{"compound": "orthorhombic Ag7Ni2", "space_group": "Fmmm", "method": "EAM (force field)", "shear modulus (Hill average) [GPa]": 37.69, "Young's modulus (Hill average) [GPa]": 101.9, "energy relative to the I4/mmm structure [meV/atom]": 8.58, "Poisson's ratio (Hill average)": 0.352, "longitudinal speed of sound in a polycrystal [km/s]": 4.052, "transverse speed of sound in a polycrystal [km/s]": 1.936}
{"compound": "hexagonal Hf2N2Se", "space_group": "P6_3/mmc", "system": "+0.8% biaxial strain in the (0001) plane", "method": "GGA-PBEsol", "hole mass (harmonic mean over directions) [m_e]": 0.397, "energy relative to the unstrained cell [meV/atom]": 1.918, "mean in-plane stress, positive in tension [GPa]": 2.809}
{"compound": "monoclinic PTeSe3", "space_group": "P2_1/m", "system": "at 6 GPa", "method": "MS2", "volume [Å³ per atom]": 20.7}
{"compound": "triclinic C48H20Cl4", "space_group": "P-1", "system": "at 2 GPa", "method": "PET-MAD-S 1.6+D3(BJ) (machine-learned potential)", "volume [Å³ per atom]": 9.3, "experimental value": "C48H20Cl4 (P-1) at ambient pressure: volume 10.75 Å³/atom (200 K, diffraction)"}
{"compound": "rhombohedral Sc2InSe", "space_group": "R-3m", "system": "+3% uniaxial strain along [11-20]", "method": "r²SCAN", "lattice constant a [Å]": 3.703, "lattice constant c [Å]": 22.56, "density [g/cm³]": 5.184, "mean distance to the nearest neighbour [Å]": 2.776, "shortest distance from In to its first shell of neighbours [Å]": 3.026, "longest distance from In to its first shell of neighbours [Å]": 3.032}
{"compound": "Ba2BiSbO2Te3", "space_group": "Cm", "method": "GGA-PBEsol", "volume [Å³ per atom]": 28.8}
{"compound": "rhombohedral NiCuCl6", "space_group": "R-3", "method": "r²SCAN", "density of states within about 0.2 eV of the Fermi level [states/eV per atom]": 0.950}
{"compound": "orthorhombic RhCo3Ni2", "space_group": "Amm2", "method": "SevenNet-0 (machine-learned potential)", "remark": "without LO-TO splitting", "highest zone-center phonon [cm⁻¹]": 294}
{"compound": "tetragonal Ti8Mn3Ag", "space_group": "P4/mmm", "method": "PET-OMat-S (machine-learned potential)", "formation energy [eV per atom]": -0.16}
{"compound": "Au4GeSb3", "space_group": "Pm-3m", "method": "PET-OMAD-S (machine-learned potential)", "remark": "without LO-TO splitting", "highest zone-center phonon [cm⁻¹]": 141}
{"compound": "trigonal AlBN2", "space_group": "P3m1", "method": "PET-OMat-S+D3(BJ) (machine-learned potential)", "bulk modulus [GPa]": 251}
{"compound": "hexagonal LiAl2B6", "space_group": "P6/mmm", "method": "PET-OMAD-S (machine-learned potential)", "shear modulus (Hill average) [GPa]": 122.8, "Young's modulus (Hill average) [GPa]": 298.7, "elastic constant C11 [GPa]": 554.1, "elastic constant C12 [GPa]": 84.45, "elastic constant C13 [GPa]": -0.21, "elastic constant C33 [GPa]": 362.0}
{"compound": "InAlPSb", "space_group": "P3m1", "method": "GGA-PBEsol", "volume [Å³ per atom]": 27.2}
{"compound": "In2Si2P3Br3", "system": "nanosheet, on the lattice of Al2Si2P3Br3", "method": "GW (G0W0 from r2SCAN)", "calculated smallest direct gap [eV]": 2.936}
{"compound": "tetragonal La5InSe4", "space_group": "I4/m", "method": "TM", "density of states within about 0.2 eV of the Fermi level [states/eV per atom]": 0.471}
{"compound": "trigonal TiNb3S4Se4", "space_group": "P3m1", "method": "r2SCAN+D3(BJ)-ATM", "density of states within about 0.4 eV of the Fermi level [states/eV per atom]": 0.369, "spin polarisation near the Fermi level [%]": -38.07, "largest spin moment on one atom [μB]": 0.546}
{"compound": "monoclinic Lu4AlSiNO8", "space_group": "P2_1/c", "method": "r²SCAN", "elastic Debye temperature [K]": 432.2}
{"compound": "GeBiSbTe4", "system": "nanosheet, +3.6% biaxial strain in its plane", "method": "GGA-PBEsol", "remark": "doubtful", "electron affinity [eV]": 5.35}
{"compound": "hexagonal ZrNi6Ge6", "space_group": "P6/mmm", "method": "MACE-MPA-0 (machine-learned potential)", "elastic constant C44 [GPa]": 57.58, "Poisson's ratio (Hill average)": 0.298, "longitudinal speed of sound in a polycrystal [km/s]": 5.442, "transverse speed of sound in a polycrystal [km/s]": 2.919, "elastic Debye temperature [K]": 405.1}
{"compound": "tetragonal Mn6GaGe", "space_group": "P4/mmm", "system": "+2% biaxial strain in the (100) plane", "method": "HSE", "calculated band gap [eV]": 0.00}
{"compound": "Pd2CuAuZn", "space_group": "Cmcm", "system": "on the lattice of Pd2AgAuZn", "method": "GGA-PBEsol", "calculated band gap [eV]": 0.00}
{"compound": "tetragonal W2CoPt9", "space_group": "P4/mmm", "method": "GGA-PBEsol", "remark": "without LO-TO splitting", "highest zone-center phonon [cm⁻¹]": 185}
{"compound": "IrTl2BiO8", "space_group": "Cmmm", "method": "GGA-PBEsol", "magnetic moment [μB per atom]": 0.10}
{"compound": "monoclinic NbW3S4Te4", "space_group": "Pm", "method": "rev-vdW-DF2", "calculated band gap [eV]": 0.00}